First-principles data

r2SCAN run on GeSiO₄ (Imm2, #44), under an applied pressure of 5 GPa finished: longest Ge bond length in the first coordination shell = 1.739 Å, relative volume variation = -12.76 %
PBEsol run on TaOSe (Pmn2₁, #31) finished: formation energy from the elements = -1.4 eV per atom
PBEsol run on WN (P63mc) (remark: doubtful: the average over energy may be far from the value at the Fermi level itself, and can even change the other way) finished: density of electronic states g(E) within roughly 0.4 eV on either side of the Fermi level = 0.383 states/eV per atom
SevenNet-0 (machine-learned potential) run on SnHg₂F₆ (P3̄1m, #162) finished: Voigt–Reuss–Hill shear modulus = 9.18 GPa, Young's modulus E in the Hill approximation = 23.93 GPa, C11 = 30.91 GPa, C12 = 17.44 GPa, C13 = 16.18 GPa, C33 = 23.44 GPa
GW (G0W0 from PBE) run on AlScN₂ (P3m1, #156) finished: theoretical lowest direct bandgap = 4.484 eV
PBE run on CuCoTi₆ (P6̄m2, #187) finished: volumetric mass density = 5.521 g/cm3, mean distance to the closest neighbouring atom = 2.686 Å, lattice parameter along the a axis = 5.514 Å, unit-cell parameter c = 4.679 Å, average distance from the Ti site to its 12 nearest neighbors = 2.799 Å
PET-OMat-S (machine-learned potential) run on Ni₄RhRuMg₂C₂ (I4/mmm, #139) finished: formation energy from the elements = -0.2 eV per atom
revTPSS run on AlTaO4 (P-4m2) finished: V/N = 10 Å³ per atom [measured: AlTaO4 (C2/m): volume = 11.73 Å³/atom (diffraction)]
r²SCAN+rVV10 run on WPbLi₂O₆ (P4/m, #83) finished: formation energy from the elements = -1.8 eV per atom
CHGNet 0.3.0 (machine-learned potential) run on WGe₂ (I4/mmm, #139), under biaxial strain of +0.5% in the (100) plane (remark: without LO-TO splitting) finished: highest phonon wavenumber at q = 0 (without LO–TO splitting) = 192 cm-1
PBE run on ZnMg₃S₄ (Pm3̄m, #221) finished: formation energy from the elements = -1.2 eV per atom
HSE06 run on CdBr2, sheet finished: EA = 3.4 eV
PBEsol run on In4GaP3As2 (R3m), -2.4% biaxial strain in the (0001) plane finished: strain energy = 12.86 meV/atom, avg. in-plane stress (+ = tension) = -3.397 GPa
PBEsol run on GaIn₃As₄ (Pmmm, #47), under an applied pressure of 3 GPa finished: V/N = 21 Å³ per atom
WC run on PbCl₂, free-standing 2D crystal, ε_biax = +3% in plane (remark: without LO-TO splitting) finished: highest phonon wavenumber at q = 0 (without LO–TO splitting) = 170 cm-1
MACE-MPA-0 (machine-learned potential) run on Ti₂HfSr₃O₉ (P3̄m1, #164), under biaxial strain of -3% in the (0001) plane finished: V/N = 12 Å³ per atom
r2SCAN run on Ti₂AlKO₆ (P4/mmm, #123) finished: theoretical lowest direct bandgap = 1.973 eV
PBE0 run on rhombohedral TiBaO₃, under biaxial strain of +1% in the (0001) plane finished: theoretical electronic band gap = 4.8 eV [measured: TiBaO3 (perovskite): band gap = 3.2 eV (approximate, undoped)]
GFN1-xTB (tight binding) run on InB₆As₇ (Fmm2, #42) finished: V/N = 18 Å³ per atom
r²SCAN+rVV10 run on CdS (P6₃/mmc, #194) (remark: without LO-TO splitting) finished: highest phonon wavenumber at q = 0 (without LO–TO splitting) = 278 cm-1 [measured: CdS (F-43m): highest zone-centre phonon = 246 cm⁻¹ (film, 4.1 nm, 100 K, in situ resonant Raman)]
PBEsol run on TlAlPAs (Pmm2), on the lattice of InAlPAs finished: lowest zone-center optical phonon frequency (negative if imaginary) = 54.20 cm-1
PET-MAD-S 1.6 (machine-learned potential) run on Pb2SnTiO6 (I4/m), +1% biaxial strain in the (100) plane finished: strain energy = 2.363 meV/atom, avg. in-plane stress (+ = tension) = 2.893 GPa
r2SCAN run on PtMoS₄ (P6̄m2, #187), at the lattice parameters of MoPtSe₄ finished: density of electronic states g(E) within roughly 0.2 eV on either side of the Fermi level = 0.461 states/eV per atom
PBEsol run on PtPdAu2 (P2/m) finished: lattice parameter along the a axis = 4.875 Å, b lattice parameter = 2.817 Å, unit-cell parameter c = 13.80 Å, volumetric mass density = 18.28 g/cm3, mean distance to the closest neighbouring atom = 2.811 Å, β angle of the conventional unit cell = 90.05 °
HSE06@PBE run on KLaSn2O6 (P4/mmm), +6.75% shear strain between [110] and [001] finished: theoretical lowest direct bandgap = 3.674 eV
r2SCAN run on Al₄Ba (I4/mmm, #139), ε_[001] = -1.5%, uniaxial finished: density of electronic states g(E) within roughly 0.2 eV on either side of the Fermi level = 0.271 states/eV per atom, strain energy = 1.725 meV/atom, uniaxial stress (tension positive) = -1.462 GPa
r2SCAN run on GaIn₃Se₄ (I422, #97), under an applied pressure of 0.5 GPa finished: V/N = 27 Å³ per atom
PBE run on WN2 (P63/mmc), -2.4% uniaxial strain along [0001] finished: lowest zone-center optical phonon frequency (negative if imaginary) = 119.3 cm-1, average electronic part of the relative permittivity = 14.18, directionally averaged long-wavelength refractive index = 3.766
PET-OMAD-S (machine-learned potential) run on AlMgNi₆C₂ (P4/mmm, #123), under biaxial strain of -1.5% in the (001) plane finished: strain energy = 6.268 meV/atom, avg. in-plane stress (+ = tension) = -6.457 GPa
PET-OMat-S (machine-learned potential) run on Ta₃NbSi₄ (Pmmm, #47) finished: formation energy from the elements = -0.2 eV per atom
LAK run on MnNi3Al2 (I4/mmm), I4/mmm order with 67% unlike pairs (remark: doubtful: it includes the strain energy of another functional's geometry) finished: formation energy from the elements = -0.5 eV per atom
r2SCAN run on MoNaSO (R3m, #160) finished: density of electronic states g(E) within roughly 0.2 eV on either side of the Fermi level = 0.393 states/eV per atom, mean Fermi velocity ⟨v_F⟩ = 4.693 10⁵ m/s